compound; symmetry; case; theory; result; experiment
wurtzite ZnTe; P63mc; Br substituting for Te, 1 in 18; PBEsol; "calculated largest eigenvalue gap in the neighborhood of the Fermi level 1.098 eV; calculated energy separation between the highest filled and lowest empty states 0.000 eV"; ZnTe (P63mc): band gap = 2.3 eV (nanostructure, micro-photoluminescence of single nanowires at room temperature)
hexagonal MoSe4W; No. 187; V_Se[0] (next to 3 W), biaxially strained by -1.6% in the (0001) plane, cell of 24 atoms; PBE+D3(BJ); "mean radial displacement of the defect's first coordination shell (positive outward) -0.078 angstrom; maximum host-atom displacement 0.099 angstrom"; -
GaAl2P2As; Imm2; (010) surface, 7.8 Å film; r2SCAN; "average nearest-neighbor distance 2.352 angstrom; slab thickness between the outermost nuclei 6.342 angstrom; minimum atomic pair distance r_min 2.325 angstrom"; -
hcp Ru; P63/mmc; (0001) surface, 6.4 Å film; RPBE; surface energy per unit area 2.33 J m-2; -
Ba2PtAuAs2; P-6m2; neutral Au-on-Pt antisite, 24-atom cell, from the pure elements; PBEsol; formation energy -0.02 eV; -
zinc-blende InP; No. 216; -; r2SCAN; calculated minimum direct band gap 1.089 eV; band gap = 1.34 eV (zinc blende, 300 K)
orthorhombic Si4TaTi3; No. 47; Si_Ti[0] (site 2 of 3), 32-atom simulation cell; r2SCAN; DOS within ~0.4 eV of EF 0.510 states/eV per atom; -
monoclinic In2N5Sc2Y; No. 12; -; PBE; electron effective mass m* 0.49 mₑ; -